DFT results

In the lab, unstrained GeO2 (P42/mnm) shows a volume of 9.26 Å³/atom (diffraction). We ran r²SCAN-L on β-cristobalite-type germanium(IV) oxide [I-42d] (+1.2% [001] uniaxial strain) and found that its atomic volume is 16 Å³ per atom.
When 1T-platinum(IV) selenide (+1.5% [11-20] uniaxial strain) is calculated with LDA (remark: doubtful: it relaxed to a cell whose proportions differ from the given one's by over 8%), the lowest zone-center optical phonon frequency (negative if imaginary) is 158.8 cm-1.